{"compound": "HfZrTi2O8", "space_group": "#8", "system": "-3% [010] uniaxial strain, lateral dimensions fixed", "method": "r2SCAN", "average distance from each atom to its closest neighbor [Å]": 1.886, "distance from titanium to the closest atom in its first coordination shell [Å]": 1.745, "distance from Ti to its farthest first-shell neighbor [Å]": 2.030}
{"compound": "AuI", "space_group": "#138", "method": "LDA", "CBM effective mass [m_e]": 0.48}
{"compound": "Cd3ZnHgSeTe4", "space_group": "#21", "method": "rSCAN", "remark": "doubtful: it includes the strain energy of another functional's geometry", "formation energy per atom [eV per atom]": -0.51}
{"compound": "AuAl", "space_group": "#221", "method": "PET-OMAD-S (machine-learned potential)", "V/N [Å3/atom]": 16.0}
{"compound": "Ti4Hf4CN7", "space_group": "#38", "system": "lattice parameters set to Ti4V4CN7 values", "method": "BLYP", "DOS within ~0.4 eV of EF [states/eV per atom]": 0.283}
{"compound": "GeSi4", "space_group": "#160", "system": "-1.5% (0001) biaxial strain", "method": "GFN1-xTB (tight binding)", "V/N [Å3/atom]": 21.9}
{"compound": "GeSi2O6", "space_group": "C222", "system": "-1% uniaxial strain along [100]", "method": "MACE-MPA-0 (machine-learned potential)", "V/N [Å3/atom]": 14.8}
{"compound": "SrCdZnAs2", "space_group": "#156", "system": "+3% (0001) biaxial strain, out-of-plane dimension fixed", "method": "PBEsol", "remark": "without LO-TO splitting", "highest optical phonon frequency at Γ [cm⁻¹]": 170}
{"compound": "GaAlAsSb", "space_group": "#156", "system": "+1.6% (0001) biaxial strain", "method": "PBE+D3(BJ)", "frequency of the lowest Γ-point optical mode (negative values denote imaginary frequencies) [cm⁻¹]": 47.37}
{"compound": "MgFeO2", "space_group": "#47", "system": "-0.5% (001) biaxial strain", "method": "PBEsol", "total magnetic moment per atom [μB/atom]": 0.00}
{"compound": "TaNbO5", "space_group": "I4mm", "system": "at 8 GPa", "method": "HSE06@PBE", "theoretical direct band gap [eV]": 3.326}
{"compound": "AlB5N6", "space_group": "#157", "method": "PBE", "theoretical direct band gap [eV]": 5.212}
{"compound": "PtNi7Ge2Si6", "space_group": "#6", "system": "-1.2% (010) biaxial strain", "method": "MACE-MPA-0 (machine-learned potential)", "strain energy [meV atom⁻¹]": 1.586, "mean in-plane stress (negative in compression) [GPa]": -1.652}
{"compound": "Ga4P3Sb", "space_group": "Amm2", "system": "+1% uniaxial strain along [100]", "method": "GFN1-xTB (tight binding)", "strain energy [meV atom⁻¹]": 0.665, "σ (uniaxial, tension positive) [GPa]": 0.884}
{"compound": "HgZn3S4", "space_group": "#156", "system": "-1% (10-10) biaxial strain", "method": "MACE-MPA-0 (machine-learned potential)", "strain energy [meV atom⁻¹]": 1.473, "mean in-plane stress (negative in compression) [GPa]": -1.092}
{"compound": "W2Se3Te", "space_group": "#187", "system": "P3m1 configuration, 15% heteroatomic pairs", "method": "optB86b-vdW", "remark": "doubtful: it includes the strain energy of another functional's geometry", "energy difference ΔE with respect to the P-3m1 arrangement having 20% dissimilar-atom pairs [meV atom⁻¹]": -0.113}
{"compound": "HfWO5", "space_group": "#107", "method": "PBEsol", "remark": "doubtful", "hole effective mass (harmonic mean over directions) [m_e]": 1.495}
{"compound": "InAlAs2", "space_group": "#156", "method": "optB88-vdW", "theoretical direct band gap [eV]": 0.544}
{"compound": "B1 LaS", "system": "P = 1 GPa", "method": "PBE+SOC", "DOS within ~0.2 eV of EF [states/eV per atom]": 0.542, "mean Fermi velocity ⟨vF⟩ [10⁵ m/s]": 7.278}
{"compound": "LiCuBr2", "space_group": "#31", "method": "r2SCAN", "remark": "doubtful: it includes the strain energy of another functional's geometry", "formation energy per atom [eV per atom]": -1.12}
{"compound": "CaVAsO6", "space_group": "#8", "system": "+1% (001) biaxial strain, out-of-plane dimension fixed", "method": "PBEsol", "remark": "doubtful", "hole effective mass (harmonic mean over directions) [m_e]": 6.446}
{"compound": "SnO2", "space_group": "#227", "method": "optB88-vdW", "CBM effective mass [m_e]": 0.24, "experiment": "SnO2 (P42/mnm): electron mass = 0.3 m_e (density-of-states)"}
{"compound": "W2Si3C5", "space_group": "#160", "system": "uniaxial [0001] strain of +1%", "method": "PBE", "DOS within ~0.2 eV of EF [states/eV per atom]": 0.271}
{"compound": "MnFeCo2Pt2Ni2", "space_group": "#123", "system": "+1.2% (001) biaxial strain", "method": "PBE", "theoretical energy gap [eV]": 0.00}
{"compound": "Ni4Al2BiSb", "space_group": "Pm", "system": "+1% uniaxial strain along [001]", "method": "r2SCAN", "DOS within ~0.2 eV of EF [states/eV per atom]": 0.388}
{"compound": "BaSrTi2O6", "space_group": "#160", "system": "-1% (0001) biaxial strain", "method": "PBEsol+SOC", "theoretical direct band gap [eV]": 2.049, "experiment": "BaSrTi2O6 (alloy, Pm-3m): smallest direct gap = 3.96 eV (film, optical transmittance)"}
{"compound": "Al3B5P8", "space_group": "Pmm2", "method": "optB88-vdW", "remark": "doubtful: it includes the strain energy of another functional's geometry", "formation energy per atom [eV per atom]": 0.07}
{"compound": "CsRbSnCl6", "space_group": "#216", "method": "SevenNet-l3i5 (machine-learned potential)", "formation energy per atom [eV per atom]": -1.54}
{"compound": "Mg2CdZnSe4", "space_group": "#6", "method": "PBE0@PBE", "theoretical energy gap [eV]": 3.12}
{"compound": "WPtSe4", "space_group": "P3m1", "method": "PET-OMat-S (machine-learned potential)", "remark": "doubtful: it includes the strain energy of another functional's geometry", "formation energy per atom [eV per atom]": -0.27}
{"compound": "TaCoAl", "space_group": "#65", "method": "r2SCAN", "V/N [Å3/atom]": 14.1}
{"compound": "Mo3Sb7", "space_group": "Im-3m", "method": "TPSS", "DOS within ~0.4 eV of EF [states/eV per atom]": 0.834}